Computed values

compound & space group & experimental value & theory & remark & result \\
\hline
Ca2AgFeO3Se & P4/nmm & - & r2SCAN and PBEsol+U & has imaginary modes & optical dielectric constant 6.96; real part of the refractive index 2.64; birefringence 0.103; normal-incidence reflectance below the band gap 0.203; αe 19.1 Å³ per formula unit; highest polar LO phonon frequency 744 cm^-1 \\
Cs6OCl4 & R-3c & - & r2SCAN and r2SCAN+rVV10 & - & optical dielectric constant 2.69; ionic permittivity 4.00; real part of the refractive index 1.64; birefringence 0.001; normal-incidence reflectance below the band gap 0.059; αe 35.4 Å³ per formula unit \\
Ag2NO3Br & #62 & - & HSE06 & - & optical dielectric constant 3.62; real part of the refractive index 1.90; birefringence 0.119; normal-incidence reflectance below the band gap 0.097; αe 12.4 Å³ per formula unit \\
AgBiMo2O8 & I-4 & - & r²SCAN & - & optical dielectric constant 5.51; ionic permittivity 61.6; real part of the refractive index 2.35; birefringence 0.108; normal-incidence reflectance below the band gap 0.162; αe 23.0 Å³ per formula unit \\
Hf3GeO8 & #215 & - & HSE06 & - & optical dielectric constant 4.32; real part of the refractive index 2.08; birefringence 0.000; normal-incidence reflectance below the band gap 0.123; αe 16.0 Å³ per formula unit \\
AlCo4CuSe8 & #216 & - & HSE06 & - & optical dielectric constant 11.5; real part of the refractive index 3.39; birefringence 0.000; normal-incidence reflectance below the band gap 0.297; αe 47.5 Å³ per formula unit \\
BiAg2LaS4 & #10 & - & r²SCAN & has imaginary modes & optical dielectric constant 10.4; real part of the refractive index 3.22; birefringence 0.368; normal-incidence reflectance below the band gap 0.277; αe 33.1 Å³ per formula unit; highest polar LO phonon frequency 260 cm^-1 \\
N2TeSe2 & #12 & - & HSE06 & - & optical dielectric constant 10.9; real part of the refractive index 3.31; birefringence 2.085; normal-incidence reflectance below the band gap 0.287; αe 23.7 Å³ per formula unit \\
CrIn2ScO6 & #146 & - & r2SCAN+U and HSE06 & - & optical dielectric constant 4.34; ionic permittivity 9.54; real part of the refractive index 2.08; birefringence 0.052; normal-incidence reflectance below the band gap 0.124; αe 14.6 Å³ per formula unit \\
rhombohedral CsGeBr3 & - & - & r2SCAN and r2SCAN+rVV10 & - & optical dielectric constant 5.07; ionic permittivity 8.73; real part of the refractive index 2.25; birefringence 0.026; normal-incidence reflectance below the band gap 0.148; αe 23.9 Å³ per formula unit \\
In2ZnTe3S & #1 & - & HSE06 & - & optical dielectric constant 7.62; real part of the refractive index 2.76; birefringence 0.122; normal-incidence reflectance below the band gap 0.219; αe 35.7 Å³ per formula unit \\
CuNaO2 & #12 & - & r²SCAN & - & optical dielectric constant 5.02; ionic permittivity 3.00; real part of the refractive index 2.24; birefringence 1.198; normal-incidence reflectance below the band gap 0.147; αe 6.22 Å³ per formula unit \\
Sn2CrSr3O9 & #12 & - & r2SCAN+U and HSE06 & has imaginary modes & optical dielectric constant 4.36; real part of the refractive index 2.09; birefringence 0.097; normal-incidence reflectance below the band gap 0.124; αe 23.9 Å³ per formula unit; highest polar LO phonon frequency 842 cm^-1 \\
Sr2GeS8O28 & P21/c & - & HSE06 & - & optical dielectric constant 2.29; real part of the refractive index 1.51; birefringence 0.018; normal-incidence reflectance below the band gap 0.042; αe 40.4 Å³ per formula unit \\
Rb2W2O7 & P21/c & - & r²SCAN & - & optical dielectric constant 3.73; ionic permittivity 10.2; real part of the refractive index 1.93; birefringence 0.242; normal-incidence reflectance below the band gap 0.101; αe 19.4 Å³ per formula unit \\
GdB3O6 & #15 & - & HSE06 & - & optical dielectric constant 3.08; real part of the refractive index 1.76; birefringence 0.087; normal-incidence reflectance below the band gap 0.075; αe 9.58 Å³ per formula unit \\
VGaO3 & #194 & - & HSE06 & - & optical dielectric constant 4.20; real part of the refractive index 2.05; birefringence 0.093; normal-incidence reflectance below the band gap 0.119; αe 6.40 Å³ per formula unit \\
NbTaAg6S8 & #115 & - & HSE06 & - & optical dielectric constant 4.39; real part of the refractive index 2.10; birefringence 0.000; normal-incidence reflectance below the band gap 0.125; αe 54.8 Å³ per formula unit \\
Li7SbO6 & #146 & - & r²SCAN & - & optical dielectric constant 2.98; ionic permittivity 6.15; real part of the refractive index 1.73; birefringence 0.027; normal-incidence reflectance below the band gap 0.071; αe 12.2 Å³ per formula unit \\
orthorhombic GaAgS2 & - & GaAgS2 (I-42d): electronic permittivity = 5.7 (optical reflectivity), size of the birefringence = 0.053 (single crystal, negative uniaxial); GaAgS2 (chalcopyrite, I-42d): refractive index = 2.4 & r²SCAN & - & optical dielectric constant 6.13; ionic permittivity 2.76; real part of the refractive index 2.48; birefringence 0.053; normal-incidence reflectance below the band gap 0.180; αe 13.0 Å³ per formula unit \\
W11MoO36 & Pmmm & - & r²SCAN & has imaginary modes & optical dielectric constant 6.93; real part of the refractive index 2.63; birefringence 0.168; normal-incidence reflectance below the band gap 0.202; αe 114 Å³ per formula unit; highest polar LO phonon frequency 987 cm^-1 \\
demicheleite-(Cl) (BiSCl) & #62 & - & r2SCAN and r2SCAN+rVV10 & - & optical dielectric constant 6.70; ionic permittivity 29.0; real part of the refractive index 2.59; birefringence 0.454; normal-incidence reflectance below the band gap 0.196; αe 12.1 Å³ per formula unit \\
Ru2Ag3LiO6 & #12 & - & HSE06 & - & optical dielectric constant 7.73; real part of the refractive index 2.78; birefringence 0.063; normal-incidence reflectance below the band gap 0.222; αe 24.3 Å³ per formula unit \\
Ge4SiS6 & #9 & - & r2SCAN and r2SCAN+rVV10 & - & optical dielectric constant 7.43; ionic permittivity 5.83; real part of the refractive index 2.73; birefringence 0.188; normal-incidence reflectance below the band gap 0.215; αe 42.4 Å³ per formula unit \\